First-principles data

1. Sn<sub>3</sub>CdGeTe<sub>3</sub>Se<sub>2</sub> (space group #156): r²SCANh E<sub>f</sub> -0.32 eV/atom
2. KLiMgSiS4 (space group I-4), temperature: 300: Boltzmann equation in r²SCAN+rVV10 isotropically averaged lattice contribution to the thermal conductivity at room temperature (vdW-corrected r2SCAN) 2.91 W/m·K, smallest eigenvalue of the κ<sub>L</sub> tensor at room temperature (r2SCAN-BTE) 1.88 W/m·K, r2SCAN Boltzmann-transport lattice thermal conductivity anisotropy (highest/lowest direction) at room temperature 1.82, average phonon linewidth-to-frequency ratio at room temperature from the Boltzmann transport equation with r2SCAN 2.20 %, relative coherence contribution to the lattice thermal conductivity at room temperature (BTE, r2SCAN) 8.00 %
3. ordered Mg<sub>3</sub>As<sub>1.5</sub>P<sub>0.5</sub> (space group #164), temperature: 900, bands: hse06, carriers: electrons, doping: 19: strained cells' levels (r²SCAN, without spin-orbit coupling) electron DP constant 2.3 eV
4. Sb2PTeI (space group R3m): rev-vdW-DF2 magnetic moment 0.00 Bohr magnetons per atom
5. Ta5AlSb2 (space group I4/mcm), (101) surface: GGA-PBEsol γ<sub>surf</sub> 1.80 J m⁻²
6. La2Si2As2P3H (space group P21), (100) surface: r2SCAN meta-GGA γ<sub>surf</sub> 0.67 J m⁻²
7. ordered Mg<sub>0.125</sub>Zn<sub>0.875</sub>Te (space group #216): r²SCAN+rVV10 pressure dependence of the mean index of refraction d⟨n⟩/dP -3.10 10⁻³ per GPa, maximum stress-optic constant C 31.69 per TPa, maximum acousto-optical figure of merit n⁶p²/(ρv³) for longitudinal sound waves 9.50 10⁻¹⁵ s³/kg, largest Brillouin scattering figure of merit n⁷p²/ρv 25.0 10⁻⁹ m² s/kg
8. VAuS<sub>2</sub> (space group #194): r2SCAN meta-GGA mean atomic volume 17.2 Å^3/atom [measured: volume 16.49 Å³/atom (diffraction)]